Simulation summary

When F incorporated on the O sublattice in TiSiO₄ [F4̄3m] (25% F-doped) is calculated with DFT-HSE06 (remark: doubtful: the run may have ended in a false, metastable or unconverged electronic or spin state), the calculated widest band gap in the vicinity of the Fermi level is 4.432 eV and the calculated HOMO-LUMO energy gap ΔEHL is 0.227 eV. We ran DFT (LDA) on Sb incorporated on the Sn sublattice in stannite-type Cu₂CdSnSe₄ (site fraction 1/4) (remark: doubtful: it includes the strain energy of another functional's geometry) and found that its ΔE_sub is 1.10 eV. When YIrC2 [Amm2] is calculated with DFT-r2SCAN, the density of states N(E) averaged over approximately EF ± 0.2 eV is 0.223 states/eV per atom and the mean magnitude of the group velocity on the Fermi surface is 4.141 10⁵ m/s. We ran optB86b-vdW on pyrite-type PtBi₂ and found that its density of states N(E) averaged over approximately EF ± 0.4 eV is 0.360 states/eV per atom. When Sn incorporated on the Al sublattice in Al₂AsSb [P4̄m2] (site fraction 1/16) is calculated with BLYP+D3(BJ), the calculated widest band gap in the vicinity of the Fermi level is 0.610 eV and the calculated HOMO-LUMO energy gap ΔEHL is 0.000 eV. When a neutral In vacancy defect (site 1 of 4) in In₄AlGaN₆ [Cm] (36 atoms/cell) is calculated with DFT-r2SCAN, the net magnetic moment of the simulation cell (spin only) is 3 Bohr magnetons and the largest local magnetic moment (spin contribution) is 0.570 Bohr magnetons. We ran PBE0 on Mg incorporated on the Li sublattice in RbLi₂H₃ [P3̄m1] (12.5% Mg-doped) (remark: doubtful: the moment doesn't fit the electron count, so bands are partly filled on this k-mesh) and found that its calculated widest band gap in the vicinity of the Fermi level is 3.302 eV, its calculated HOMO-LUMO energy gap ΔEHL is 0.000 eV, its net magnetic moment of the simulation cell (spin only) is 0.750 Bohr magnetons and its largest local magnetic moment (spin contribution) is 0.042 Bohr magnetons. When the (100) surface of SrBiO2I [Cmcm] (8.8 Å film) is calculated with HSEsol, the calculated E_gap is 1.90 eV. When a (112̄0)-oriented surface of Mg₂LaTaO₆ [R3̄] (d_slab = 11.1 Å) is calculated with DFT-PBEsol, the surface energy is 0.82 J/m². When a (100)-oriented surface of AlPb [C2/m] (d_slab = 21.1 Å) is calculated with MACE-MPA-0 (machine-learned potential), the surface energy is 0.38 J/m². When the (010) surface of VRuO4 [Cmmm] (10.0 Å film) is calculated with DFT-PBE, the density of states N(E) averaged over approximately EF ± 0.2 eV is 0.754 states/eV per atom. When MgZnTe₂ [R3m] is calculated with DFT-PBEsol, the a is 4.407 angstrom and the c-axis length is 21.85 angstrom. We ran DFT (LDA) on a neutral N vacancy in Ca2ZnN2 [I4/mmm] (25-atom cell) (remark: doubtful) and found that its net magnetic moment of the simulation cell (spin only) is 0.268 Bohr magnetons and its largest local magnetic moment (spin contribution) is 0.034 Bohr magnetons. We ran DFT-PBE on a (110)-oriented surface of YNbPd [I4mm] (d_slab = 4.6 Å) and found that its density of states N(E) averaged over approximately EF ± 0.2 eV is 1.100 states/eV per atom. We ran rigid-ion Morse (force field) on SnO₂ [I4/m] and found that its atomic volume is 15.1 Å3/atom. Experiment gives SnO2 (P42/mnm) a volume of 11.92 Å³/atom (diffraction). We ran PET-OMat-S (machine-learned potential) on a neutral Te-on-Zn antisite in ZnTe [I4̄m2] (Te-rich chemical potentials, 32 atoms per supercell, biaxial ε∥ = -1% in (001)) and found that its defect formation enthalpy ΔHf is 1.62 eV.